{"compound": "ScGe2SbSe5", "system": "Bi substituting for Se (next to 6 Ge) in a sheet, 20% Bi", "method": "GGA-PBE", "remark": "doubtful", "work function φ [eV]": 4.75}
{"compound": "Sc4AlGaN6", "space_group": "Cm", "method": "GGA-PBEsol", "calculated bandgap energy [eV]": 0.82}
{"compound": "NbWTe4", "system": "2D sheet", "method": "DFT-LDA", "work function φ [eV]": 5.19}
{"compound": "Cs2PbGeI4Br2", "space_group": "I4/mmm", "method": "GGA-PBE", "hole eff. mass (directional harmonic avg.) [m_e]": 0.051}
{"compound": "orthorhombic Ni3AgZn4(010) surface", "space_group": "Cmmm, #65", "system": "12.0 Å film", "method": "DFT-LDA", "electronic density of states near the Fermi level (within about 0.2 eV) [states/eV per atom]": 0.423}
{"compound": "L10 TiAl", "method": "GGA-PBE", "electronic density of states near the Fermi level (within about 0.4 eV) [states/eV per atom]": 0.893}
{"compound": "Y3InPN3", "space_group": "P4/mmm", "method": "SevenNet-0 (machine-learned potential)", "remark": "doubtful: the cell and its end members may not have kept one structure", "enthalpy of mixing ΔH_mix from the Pm-3m end members Y3InN4 and Y3InP4 [meV atom⁻¹]": 278.7}
{"compound": "tetragonal IrCoAl4", "space_group": "P4/mmm, #123", "system": "neutral vacant Ir site (VIr), 24-atom cell, from the pure elements", "method": "DFT-LDA", "formation energy [eV]": 3.09}
{"compound": "tetragonal Ba2CaWO6", "space_group": "I4/m, #87", "system": "neutral Ba-on-Ca antisite (BaCa), 40-atom cell, from the pure elements", "method": "GGA-PBEsol", "formation energy [eV]": 2.55}
{"compound": "tetragonal Cs3TaO8", "space_group": "I-42m, #121", "method": "DFT-LDA", "elastic constant C44 [GPa]": 8.95, "Poisson's ratio (Voigt–Reuss–Hill average)": 0.341, "polycrystalline P-wave velocity [km/s]": 3.224, "S-wave velocity of the polycrystalline material [km/s]": 1.585, "elastic Debye temperature θ_D [K]": 204.8}
{"compound": "NaCl-type ScS(001) surface", "system": "7.7 Å film", "method": "DFT-LDA", "remark": "doubtful: it includes the strain energy of another functional's geometry", "surface energy γ [J/m2]": 0.73}
{"compound": "orthorhombic Ni2InBi(100) surface", "space_group": "Pmn2_1, #31", "system": "8.0 Å film", "method": "GGA-PBEsol", "surface energy γ [J/m2]": 1.04}
{"compound": "TiNiGe2", "space_group": "Pmn21", "system": "(100) surface, 3.9 Å film", "method": "GGA-PBEsol", "avg. NN distance r_NN [Å]": 2.434, "separation of the film's two opposite outermost atomic planes [Å]": 2.802, "minimum atomic pair distance r_min [Å]": 2.397}
{"compound": "monoclinic In2GaAl2As5", "space_group": "Cm, #8", "system": "neutral Ga-on-In antisite (GaIn) (site 2 of 2), 30-atom cell", "method": "GGA-PBEsol", "calculated HOMO-LUMO gap [eV]": 0.190}
{"compound": "trigonal ScInGaN3", "space_group": "P3m1, #156", "method": "PET-OMat-S+D3(BJ) (machine-learned potential)", "elastic constant C44 [GPa]": 90.72, "Poisson's ratio (Voigt–Reuss–Hill average)": 0.286, "polycrystalline P-wave velocity [km/s]": 6.911, "S-wave velocity of the polycrystalline material [km/s]": 3.781, "elastic Debye temperature θ_D [K]": 561.8}
{"compound": "α-Si3N4", "system": "Al atom occupying a Si lattice site (AlSi) (site 1 of 2), 1 in 12", "method": "GGA-PBE", "cell length a [Å]": 7.861, "c [Å]": 5.668, "average bond length at the dopant site (4 nearest neighbors) [Å]": 1.847, "relative change in mean atomic volume [%]": 1.566}
{"compound": "monoclinic NiAuSn6Bi2", "space_group": "C2, #5", "system": "In atom occupying a Sn lattice site (InSn) (site 1 of 3), 16.7% In", "method": "GGA-PBEsol", "electronic density of states near the Fermi level (within about 0.4 eV) [states/eV per atom]": 0.454}
{"compound": "hexagonal NiPd2Co", "space_group": "P-6m2, #187", "method": "GGA-PBEsol", "net spin moment [μB/atom]": 0.83}
{"compound": "cubic Ba2TiSnO6", "space_group": "Fm-3m, #225", "system": "Ga atom occupying a Sn lattice site (GaSn), 1 in 4", "method": "r2SCAN meta-GGA", "cell length a [Å]": 8.106, "average bond length at the dopant site (6 nearest neighbors) [Å]": 2.058, "relative change in mean atomic volume [%]": -0.943}
{"compound": "TaWS2Se2", "space_group": "P3m1", "method": "r2SCAN+rVV10", "electronic density of states near the Fermi level (within about 0.4 eV) [states/eV per atom]": 0.347}
{"compound": "trigonal Ag2LiCl2Br", "space_group": "P3m1, #156", "system": "neutral vacant Ag site (VAg) (next to 3 Br and 3 Cl), 24-atom cell", "method": "B3LYP", "calculated HOMO-LUMO gap [eV]": 0.000, "largest single-site spin moment (m_max) [μ_B]": 0.091}
{"compound": "B2 PdCu", "system": "neutral Pd-on-Cu antisite (PdCu), 32-atom cell", "method": "GGA-PBE", "remark": "doubtful", "electronic density of states near the Fermi level (within about 0.4 eV) [states/eV per atom]": 0.704}
{"compound": "wurtzite CdTe", "observed": "CdTe (F-43m): volume 34.01 Å³/atom (diffraction)", "method": "GGA-PBEsol", "mean atomic volume [A^3/atom]": 34.4}
{"compound": "Bi2Te3", "space_group": "R-3m", "system": "sheet, 2 layers", "observed": "Bi2Te3 (R-3m): electron affinity 5.2 eV", "method": "PBE0@PBE", "EA [eV]": 4.05}
{"compound": "orthorhombic Ga3PSb2(010) surface", "space_group": "Imm2, #44", "system": "12.7 Å film", "method": "GGA-PBE", "avg. NN distance r_NN [Å]": 2.488, "separation of the film's two opposite outermost atomic planes [Å]": 11.04, "minimum atomic pair distance r_min [Å]": 2.361}
{"compound": "orthorhombic WGeSi(001) surface", "space_group": "Cmcm, #63", "system": "11.6 Å film", "method": "GGA-PBE", "surface energy γ [J/m2]": 1.91}
{"compound": "orthorhombic ZnAs(001) surface", "space_group": "Pbca, #61", "system": "11.5 Å film", "observed": "bulk ZnAs (Pbca): band gap 0.9 eV (diffuse reflectance)", "method": "HSE06@PBE", "calculated bandgap energy [eV]": 1.19}
{"compound": "monoclinic SnGe2Si", "space_group": "Cm, #8", "method": "vdW-DF-C09", "mean atomic volume [A^3/atom]": 25.6}
{"compound": "tetragonal SnSiO4", "space_group": "P-42_1m, #113", "system": "neutral vacant Si site (VSi), 24-atom cell", "method": "DFT-LDA", "net spin magnetization integrated over the cell [μ_B]": 3.967, "largest single-site spin moment (m_max) [μ_B]": 0.578}
{"compound": "tetragonal Cu2GaBS4(100) surface", "space_group": "I-4, #82", "system": "10.2 Å film", "method": "PBE+D3(BJ)", "calculated smallest direct gap [eV]": 1.170}
{"compound": "orthorhombic MoReS4", "space_group": "Pmma, #51", "system": "2D sheet, 1 layer", "method": "PBE+D3(BJ)", "avg. NN distance r_NN [Å]": 2.391, "thickness d from the bottommost to the topmost atom [Å]": 3.303, "cell length a [Å]": 3.102, "lattice parameter b [Å]": 5.493}
{"compound": "tetragonal Mn2ZnAl", "space_group": "P4/mmm, #123", "method": "PET-OMat-S (machine-learned potential)", "remark": "without LO-TO splitting", "highest optical phonon frequency at Γ [cm⁻¹]": 312}